Computed values

Task: estimate the r²SCAN+rVV10 result for Y2RuO6 (space group P21/c).
Answer: formation enthalpy -2.6 eV per atom

Task: estimate the DFT (r2SCAN) result for a (110)-oriented Ag2CuPS4 surface (space group Pmn21).
Answer: ionization energy 5.4 eV

Q: What does DFT (r2SCAN) give for Cr5Mo4 (space group I4/mmm)?
A: The magnetization M is 0.0 μB/atom.

Q: What does r²SCAN+rVV10 give for a (-121)-oriented Hg7In32IrSe24 surface (space group P1)?
A: The E_surf is 0.4 J m⁻².

Task: estimate the r²SCAN+rVV10 result for InMo3Te3 (space group P63/m) (remark: metallic, and in good metals electrons carry most of the heat).
Answer: average sound velocity vm 1.94 km/s, maximum sound velocity over all directions 5.21 km/s, minimum sound velocity over all directions 1.40 km/s, characteristic acoustic impedance of the polycrystalline material 23.7 MRayl and minimum lattice thermal conductivity at 300 K (Cahill model) 0.43 W/m-K

Task: estimate the DFT (r2SCAN) result for Cr2VTe4 (space group C2/m).
Answer: formation enthalpy -0.5 eV per atom

Task: estimate the DFT (r2SCAN) result for Mo4O11Y4 (space group Pbam).
Answer: calculated density 6.36 g/cm3, energy relative to competing phases -43 meV per atom and cohesive energy per atom 6.65 eV per atom

Q: What does DFT (r2SCAN) give for AuF5Mg (space group P-1)?
A: The V/N is 14 Å³/atom.

Q: What does DFT (r2SCAN) give for the (01-18) surface of Mg3Ag4Ga (space group R-3m)?
A: The work function is 4.2 eV.

Task: estimate the hybrid DFT (HSE06) result for B2BaO6Zr (space group R-3c).
Answer: theoretical band gap 6.0 eV

Task: estimate the r²SCAN+rVV10 result for N12OP6Zn4 (space group I-43m).
Answer: formation enthalpy -0.7 eV per atom

Task: estimate the r²SCAN+rVV10 result for an interstitial Ne atom in Tb5Te4Tl (space group I4/m) (remark: 4f moments left out).
Answer: Ne binding energy (one added atom) -2.43 eV, partial atomic volume of a single added Ne atom 17.8 Å^3 and M_tot(host cell + one Ne atom) − M_tot(host cell) 0.00 μ_B

Q: What does DFT (PBEsol) give for OZr2 (space group P312)?
A: The B0 is 167 GPa.

Task: estimate the hybrid DFT (HSE06) result for O7Sn2Sr3 (space group Cmcm).
Answer: theoretical direct gap Eg^dir 4.21 eV and theoretical band gap including spin-orbit coupling 4.09 eV

Q: What does r²SCAN+rVV10 give for a (201)-oriented NNbO2Ra surface (space group P4/mmm)?
A: The E_surf is 1.0 J m⁻².

Q: What does r²SCAN+rVV10 give for NaMgF3 (space group Pnma)?
A: The V/N is 11 Å³/atom.
Measurements on it find a volume of 11.18 Å³/atom (293 K, diffraction).

Q: What does r²SCAN+rVV10 give for La2OSc2 (space group P4/mmm)?
A: The calculated density is 5.74 g/cm3, the energy relative to competing phases is 163 meV per atom, the cohesive energy per atom is 5.10 eV per atom and the electronic DOS g(EF) is 1.17 per eV per atom.

Task: estimate the DFT (r2SCAN) result for B2FeRhRu4Ti2 (space group P2/m).
Answer: V/N 12 Å³/atom

Q: What does r²SCAN+rVV10 give for GaRbSe3 (space group P21/c)?
A: The B0 is 15 GPa.

Task: estimate the hybrid DFT (HSE06) result for Cd2S4Si (space group I-42m).
Answer: theoretical direct gap Eg^dir 3.71 eV and theoretical band gap including spin-orbit coupling 3.29 eV

Task: estimate the rev-vdW-DF2 result for NaTbSe2 (space group R-3m) (remark: 4f moments left out).
Answer: magnetization M 0.0 μB/atom

Q: What does r²SCAN+rVV10 give for the (11-20) surface of lithium niobite (LiNbO2)?
A: The ionisation energy I at the semilocal level is 3.37 eV and the electron affinity χ from a semilocal functional is 1.52 eV.

Task: estimate the hybrid DFT (HSE06) result for GeNa2S4Zn (space group I-4).
Answer: theoretical band gap 3.6 eV

Task: estimate the r²SCAN+rVV10 result for AsIn3Se4Zn (space group P1).
Answer: V/N 27 Å³/atom

Task: estimate the r²SCAN+rVV10 result for N4Sc2Zr3 (space group C2/m).
Answer: calculated density 5.91 g/cm3, energy relative to competing phases 58 meV per atom, cohesive energy per atom 6.96 eV per atom and electronic DOS g(EF) 0.36 per eV per atom

Task: estimate the DD-RSH-CAM with spin-orbit coupling result for Cd2S3Zn (space group Imm2).
Answer: theoretical band gap 3.0 eV

Q: What does DFT (r2SCAN) give for Ge3Ti2 (space group Cmce)?
A: The magnetization M is 0.0 μB/atom.

Q: What does DFT (r2SCAN) give for a (201)-oriented B2FeMo2 surface (space group P4/mbm)?
A: The molecular H2O adsorption energy (DFT, r2SCAN) is -0.85 eV.

Task: estimate the r²SCANh result for Cu16Ge8Hg7S32Zn (space group Cm).
Answer: theoretical band gap 1.1 eV

Task: estimate the DFT (r2SCAN) result for NaSbTe2 (space group R-3m).
Answer: formation enthalpy -0.5 eV per atom

Q: What does DFT (r2SCAN) give for a (20-1)-oriented Ba2O13Ti6 surface (space group C2/m) (slab: large)?
A: The F adsorption energy (r2SCAN) is -2.23 eV.

Task: estimate the hybrid DFT (HSE06) result for spinel MgO4Rh2 (space group Fd-3m).
Answer: n-type Fermi surface complexity factor Nv*K* from HSE06 6.3, HSE06 electron effective mass along the lightest direction 0.60 m_0, largest principal electron effective mass (HSE06) 0.60 m_0, minimum vertical separation between the two lowest conduction bands near the CBM (HSE06) 0.00 eV, assured HSE06 conduction-band complexity factor 6.3 and assured HSE06 electron DOS effective mass 2.05 m_0